DFT results

With MACE-MPA-0 (machine-learned potential), we obtain for Hg2ZnSTe2 (P3m1) (using the CdHg2STe2 cell parameters) a C44 of 13.88 GPa, a VRH Poisson's ratio of 0.279, a longitudinal sound velocity vl (polycrystalline) of 2.821 km s⁻¹, a vt (polycrystal) of 1.561 km s⁻¹ and a Debye temperature from elastic constants of 160.3 K.

Calculations on stannite SnMnCu2S4 with GGA-PBE yield a mass density of 4.305 g cm⁻³, a mean nearest-neighbour (NN) spacing of 2.350 Å, a lattice parameter a of 5.513 Å, a lattice constant c of 10.89 Å and a mean distance between the manganese site and the 4 closest atoms of 2.400 Å. In experiments on SnMnCu2S4 (I-42m), the density is 4.343 g/cm³ (tetragonal, X-ray density) and a = 5.52 Å (tetragonal).

Calculations on a two-dimensional (2D) nanosheet of TiS2 (using the TiSe2 cell parameters) with GGA-PBE yield a frequency of the lowest Γ-point optical mode (negative values denote imaginary frequencies) of 60.03 cm⁻¹.

With HSE, we obtain for ReTaS3Se (P3m1) a largest atomic spin magnetic moment of 0.549 μB.

With PET-OMat-S (machine-learned potential), we obtain for K2Mg2SbBi (P4mm) a C44 of 10.17 GPa.

Calculations on Al4NPAs2 (Cm) with GFN1-xTB (tight binding) yield a volume of 18.9 Å3/atom.

Calculations on PtGe2 (I4/mmm) with AM05 yield a density of states within about 0.2 eV of the Fermi energy of 0.518 states/eV per atom and a mean Fermi velocity ⟨vF⟩ of 6.830 10⁵ m/s.

With WC, we obtain for Ti2SrBaO6 (P4/mmm) (remark: doubtful: it includes the strain energy of another functional's geometry) a ΔHf of -3.23 eV atom⁻¹.

With GGA-PBE, we obtain for CrAgRb2F6 (Fm-3m) (-2% uniaxial strain parallel to [110]) a largest atomic spin magnetic moment of 2.818 μB, an energy relative to the unstrained structure of 1.004 meV/atom and a stress along the uniaxial loading direction (positive for tension) of -0.812 GPa.

Calculations on TiO2-II (Pbcn) (-1% uniaxial strain parallel to [001]) with GGA-PBEsol (remark: without LO-TO splitting) yield a maximum zone-center phonon frequency (no LO-TO splitting) of 808 cm⁻¹. As measured, unstrained TiO2 (P42/mnm) has a highest zone-centre phonon of 828 cm⁻¹ (300 K, polarised Raman).

With DFT-LDA, we obtain for Rb2TeCl3Br3 (R3m) (using the K2TeCl3Br3 cell parameters) a calculated bandgap of 2.00 eV.

With GGA-PBE, we obtain for a two-dimensional (2D) nanosheet of BiSnSbTe4 (+3% equibiaxial in-plane strain) an ionization energy of 5.26 eV.

Calculations on SrTiN2 (P4/nmm) (at 15 GPa) with GGA-PBEsol (remark: doubtful) yield a one-third of the trace of the high-frequency dielectric tensor of 11.76 and a static refractive index n(0) averaged over directions of 3.429.

Calculations on ZB InP with GGA-PBEsol yield a calculated direct gap Eg,dir of 0.583 eV. In experiments on it, the band gap is 1.29 eV (298 K).

With RPBE, we obtain for FeCuCa2O4 (P4/mmm) (+3.6% biaxial strain parallel to (001), zero out-of-plane strain) a density of states within about 0.2 eV of the Fermi energy of 0.210 states/eV per atom, a spin polarization near EF of -33.23 % and a largest atomic spin magnetic moment of 3.190 μB.

With GGA-PBEsol, we obtain for TaNaN2 (R-3m) (+4.5% biaxial strain parallel to (0001), zero out-of-plane strain) a calculated direct gap Eg,dir of 1.671 eV.

Calculations on Ti3SrBa2O9 (P4mm) (under biaxial strain of +1% in the (100) plane) with PET-MAD-S 1.6 (machine-learned potential) yield a volume of 12.8 Å3/atom.

Calculations on Zn6Hg2S7Se (P3m1) (under biaxial strain of -1% in the (11-20) plane) with HSE06@PBE yield a calculated direct gap Eg,dir of 1.716 eV.

With GGA-PBE, we obtain for Cd3ZnS4 (Cm) a ΔHf of -0.69 eV atom⁻¹.

Calculations on Al3CuLa (I4mm) with GGA-PBEsol (remark: without LO-TO splitting) yield a maximum zone-center phonon frequency (no LO-TO splitting) of 346 cm⁻¹.

Calculations on W3TiSi8 (Immm) with PET-OMat-S (machine-learned potential) (remark: without LO-TO splitting) yield a maximum zone-center phonon frequency (no LO-TO splitting) of 404 cm⁻¹.

Calculations on Zn2SSe (P63mc) with PBEsol0 yield a calculated direct gap Eg,dir of 3.015 eV.

Calculations on MoW3Nb4 (Pm) with GGA-PBE yield a density of states within about 0.2 eV of the Fermi energy of 0.651 states/eV per atom.

Calculations on a two-dimensional (2D) nanosheet of WSSe with HSE06@PBE yield an electron affinity (EA) of 3.37 eV.